First-principles data

Formula  Space group  Theory  Isotropic shear modulus μ (Hill approximation) [GPa]  Young's modulus E in the Hill approximation [GPa]  C11 [GPa]  C12 [GPa]  C13 [GPa]  C33 [GPa]  expt.
AlB2-type TiB2  P6/mmm  PET-OMAD-S (machine-learned potential)  248.4  555.1  635.3  61.75  90.30  443.8  shear modulus 263 GPa (isotropic average), Young's modulus 550 GPa (C32), C11 654.4 GPa (single crystal, 300 K), C12 48 GPa (single crystal, dynamic resonance), C13 95.25 GPa (single crystal, 300 K), C33 440 GPa (single crystal)